DFT results

Compound & Symmetry & Case & Functional & Remark & Volume [A^3/atom] & observed \\
\hline
NiZnGe6N6 & Fm-3m & - & DFT-HSE06 & - & 31.4 & - \\
BaSrCa4P2Bi2 & I4mm & - & DFT-r2SCAN & - & 37.1 & - \\
ordered In0.8Ga0.2N & I4/m & +1.6% axial strain in the [100] direction & DFT-r2SCAN & - & 12.1 & - \\
AlB2-type TaB2 & P6/mmm & - & PET-OMat-S (machine-learned potential) & - & 9.2 & volume 8.90 Å³/atom (diffraction) \\
Ba2SrAu3In9 & Fmm2 & - & DFT-PBEsol & - & 26.6 & - \\
ordered Sr0.5Ca0.5O & R-3m & ε_biax = -2% in the (0001) plane & DFT-PBEsol & - & 14.8 & - \\
In2CoNiSn2 intermetallic & R3m & ε_biax = -0.8% in the (11-20) plane & DFT-PBEsol & - & 18.9 & - \\
brownmillerite Sr2Fe2O5 & Pbcm & +0.8% axial strain in the [010] direction & SevenNet-0 (machine-learned potential) & - & 14.2 & unstrained Sr2Fe2O5 (Ima2): volume 13.57 Å³/atom (diffraction) \\
ordered Si1.5Sn0.5C & P3m1 & ε_biax = +0.75% in the (0001) plane & DFT-HSE06 & - & 15.3 & - \\
Mg4CoPd2Ag & R-3m & - & PET-OMat-S (machine-learned potential) & not the ground state & 16.2 & - \\
silver cadmium aluminum telluride (AgCdAlTe3) & Cm & ε_biax = +1.6% in the (001) plane & DFT-r2SCAN & - & 32.7 & - \\
yttrium platinum germanide (YPt3Ge) & P4mm & - & DFT-HSE06 & - & 18.6 & - \\
calcium aluminum telluride (Ca2Al2Te5) & P-3m1 & ε_biax = +1.6% in the (0001) plane & r2SCAN+D3(BJ) & - & 33.4 & - \\
Mo3Pt5 intermetallic & Pbam & - & SevenNet-0 (machine-learned potential) & - & 15.6 & - \\
calcium cobalt arsenide (CaCoAs2) & P4/nmm & under an applied pressure of 6 GPa & DFT-r2SCAN & - & 17.5 & - \\
Sc3CoGa3Ge2 & P-62m & +1.5% uniaxial strain along [1-100] & DFT-r2SCAN & - & 16.8 & - \\
calcium platinum boride (CaPt3B) & P4mm & - & TM & - & 15.5 & - \\
Mg2GeSe4 & Fd-3m & ε_biax = +0.75% in the (001) plane & DFT-HSE06 & - & 22.9 & - \\
ZrCo6Ge4Si2 & P-6m2 & ε_biax = +2% in the (0001) plane & PET-OMat-S (machine-learned potential) & - & 13.3 & - \\
NpAl3 & Pm-3m & +1.5% uniaxial strain along [110] & SCAN+rVV10 & not the ground state & 18.8 & - \\
scandium zirconium phosphide (ScZrP2) & Fd-3m & - & DFT-PBEsol & - & 17.9 & - \\
C32H34N2O2S2 & P-1 & at 4.5 GPa & HSE06+D3(BJ) & - & 7.4 & C32H34N2O2S2 (P-1) at ambient pressure: volume 9.44 Å³/atom (173 K, diffraction) \\
sodium silver arsenide (Na3Ag3As2) & R-3m & +1.2% axial strain in the [1-100] direction & PET-OMAD-S (machine-learned potential) & - & 22.7 & - \\
VSiC2 & P3m1 & +1% axial strain in the [11-20] direction & DFT-r2SCAN & - & 11.0 & - \\